Simulation summary

Within LDA, BiUTe (P4/nmm) is found to have a total magnetic moment per atom of 0.86 μ_B/atom. In experiments on BiUTe (P4/nmm), the saturation moment per atom is 0.7333 μB (single crystal, along c, 2 K, VSM magnetisation against field).

a SnInCu₂(001) slab (Pmmn) (film thickness 14.2 Å) was studied in GGA-PBEsol, where its DOS near EF (about ±0.2 eV) equals 0.380 states/eV per atom.

Within MACE-MPA-0 (machine-learned potential), the neutral point defect V_Si in ordered Ge₀.₉₃₇₅Si₀.₀₆₂₅ (Cm) (supercell of 64 atoms, under germanium-rich conditions) is found to have a defect formation enthalpy ΔHf of 1.95 eV.

Mg₂Ge (P6̄2m) was studied in r2SCAN+SOC, where its E_form equals -0.25 eV/atom. In experiments on Mg2Ge (Fm-3m), the formation enthalpy is -120 kJ/mol (most negative of the published measurements).

A 2D form of HfNa₂I₆ (R3̄) (3L) was studied in LDA, where its CBM depth below vacuum equals 4.39 eV.

The point defect P_N (next to 6 Nb) in Nb₂TiN₃ (P6̄m2) (1/12 substitution) was studied in MS-PBEl, where its DOS near EF (about ±0.4 eV) equals 0.431 states/eV per atom.

a Fe₅Sb₄(110) slab (I4/m) (film thickness 6.5 Å) was studied in GGA-PBEsol, where its surface energy per unit area equals 0.61 J/m2.

Within HSE, MoSi2-type Au2Al (I4/mmm) (remark: doubtful: it includes the strain energy of another functional's geometry) is found to have an E_form of -0.33 eV/atom. Experimentally, Au2Al (phase not stated) has a formation enthalpy of -0.361 eV/atom (298 K).